Calculations on a neutral barium vacancy (V(Ba)) in BaZnAsF [No. 129] (32-atom cell, from the pure elements) with PET-OMat-S+D3(BJ) (machine-learned potential) yield a ΔE_f of 5.56 eV.

Calculations on a sheet of Mg2SnBr6 [C2/m] (2 layers) with PBEsol+D3 yield an ionization potential of 6.26 eV.

Calculations on a neutral zinc vacancy (V(Zn)) in CuZnO2 [No. 51] (32-atom cell) with GGA-PBEsol yield an average DOS within approximately ±0.4 eV of the Fermi level of 0.345 states/eV per atom.

With GGA-PBE, we obtain for a (11-20) film of MoN (about 7 Å thick) a work function of 4.31 eV.

Calculations on a (001) slab of SrSi2 (strontium disilicide) [No. 212] (8.1 Å film) with PET-OMAD-S+D3(BJ) (machine-learned potential) yield a surface energy per unit area of 1.15 J/m².

With HSE, we obtain for a 2D sheet of InS (indium(II) sulfide) an ionization potential of 6.25 eV.

Calculations on a neutral oxygen vacancy (V(O)) (site 3 of 3) in ordered Ba0.2Sr0.8O [No. 71] (30-atom cell) with PBEsol+D3(BJ) (remark: doubtful: a missing or small moment may come from starting with too little spin, or none) yield a net magnetic moment of the simulation cell (spin only) of 0.000 Bohr magnetons and a largest on-site spin moment of 0.000 Bohr magnetons.

With WC, we obtain for rocksalt titanium(III) nitride an average DOS within approximately ±0.2 eV of the Fermi level of 0.423 states/eV per atom and a mean Fermi speed of 7.058 10⁵ m/s.

With r²SCAN, we obtain for an indium dopant on a gallium site (In(Ga)) (next to 4 As) in Ga2AlSbAs2 [No. 44] (1 in 10) a theoretical width of the largest electronic gap close to E_F of 0.812 eV and a theoretical electronic gap between occupied and empty levels of 0.812 eV.

With PBE+U, we obtain for a cobalt dopant on a copper site (Co(Cu)) (site 1 of 2) in Cu2InAlS4 [No. 82] (1 in 8) a net magnetic moment of the simulation cell (spin only) of 1.999 Bohr magnetons and a largest on-site spin moment of 1.861 Bohr magnetons.

With r²SCAN, we obtain for a neutral germanium vacancy (V(Ge)) in ordered Sn0.75Ge0.25 [No. 115] (under -1.6% of biaxial strain in the (001) plane, 32-atom cell) an average DOS within approximately ±0.4 eV of the Fermi level of 0.286 states/eV per atom.

With DFT-LDA, we obtain for a sheet of Li2Mo6P3Cl3 [Pm] (1 layer) (remark: doubtful: it includes the strain energy of another functional's geometry) an enthalpy of formation of -0.45 eV/atom.

With optB88-vdW, we obtain for Ta2NbC3(10-11) [No. 189] (7.5 Å film) an average DOS within approximately ±0.2 eV of the Fermi level of 0.349 states/eV per atom.

Calculations on a (100) thin film of NiGe (nickel monogermanide) (about 8 Å thick) with GGA-PBE yield a unit-cell parameter a of 3.477 Å, a unit-cell edge length b of 5.843 Å, a mean distance to the closest neighbouring atom of 2.379 Å and a vertical height h between the lowest and highest atoms of 7.326 Å.

With GGA-PBEsol, we obtain for a (110) film of TiO2 (about 8 Å thick) an E_vac − E_CBM of 4.38 eV.

Calculations on a (001) film of TiC (about 9 Å thick, with Zr for the outermost Ti) with WC yield a theoretical band gap of 0.00 eV.

Calculations on ZrV [No. 221] with GGA-PBEsol yield an average DOS within approximately ±0.4 eV of the Fermi level of 1.522 states/eV per atom, a degree of spin polarisation around E_F of -13.44 % and a largest on-site spin moment of 1.483 Bohr magnetons.

With GGA-PBE, we obtain for MnO (manganous oxide) [No. 166] a largest on-site spin moment of 4.322 Bohr magnetons. In the lab, it shows an ordered moment of 4.61 μB (for Mn, 2 K, neutron powder diffraction).

With r2SCAN+D3(BJ), we obtain for NbWS3Se [No. 1] an average DOS within approximately ±0.4 eV of the Fermi level of 0.422 states/eV per atom.

Calculations on a sheet of WS2 [P63/mmc] (3 layers) with DFT-LDA yield an ionization potential of 5.36 eV. In the lab, WS2 (R3m) shows an ionisation energy of 5.74 eV (film, 1 layer).

Calculations on a (010) slab of CaMgSi (calcium magnesium silicide) [No. 62] (6.6 Å film) with GGA-PBEsol yield an E_vac − E_CBM of 3.67 eV.

Calculations on AuCu3-type YIn3(111) (5.4 Å film) with r²SCAN yield a work function of 3.54 eV.

With revPBE, we obtain for FeB-type titanium monoboride(001) (6.8 Å film) an average DOS within approximately ±0.2 eV of the Fermi level of 0.777 states/eV per atom.

With vdW-DF-cx, we obtain for ordered Hf0.5Ti0.5Si(100) [No. 31] (9.2 Å film) an average DOS within approximately ±0.2 eV of the Fermi level of 0.468 states/eV per atom.

With HSE06@PBE, we obtain for a 2D sheet of BiSbTe3 [No. 11] (2 layers) a theoretical band gap of 0.71 eV.

Calculations on Au4In4SnSb3 [Amm2] with r²SCAN yield a D_calc of 9.569 g/cm3, a mean distance to the closest neighbouring atom of 2.863 Å, a unit-cell parameter a of 4.669 Å, a unit-cell edge length b of 9.628 Å, a c lattice constant of 13.36 Å and an average distance from Sn to its 4 nearest neighbors of 2.970 Å.

With GGA-PBE, we obtain for TiMoN2 [P-3m1] an average DOS within approximately ±0.2 eV of the Fermi level of 0.272 states/eV per atom and a mean Fermi speed of 3.646 10⁵ m/s.

With PBE+D3(BJ), we obtain for a cadmium dopant on an indium site (Cd(In)) in InGaSSe [No. 187] (1 in 8) a unit-cell parameter a of 3.802 Å, a c lattice constant of 15.99 Å, an avg. dopant–NN distance (4 neighbors) of 2.656 Å and a ΔV/V (per-atom volumes) of -1.169 %.

With GGA-PBEsol, we obtain for the (010) surface of Ga3AsSb2 [Imm2] (12.7 Å film) an ionization potential of 4.56 eV.

Calculations on InAlO3 [No. 161] with GGA-PBEsol yield an enthalpy of formation of -2.31 eV/atom.

Calculations on the (100) surface of RbGaF4 [I-4m2] (11.1 Å film) with HSE06@PBE yield an E_vac − E_CBM of 2.88 eV.

Calculations on MgSc3In3HfO12 [C2] with MACE-MPA-0+D3(BJ) (machine-learned potential) yield a B_0 of 105 GPa.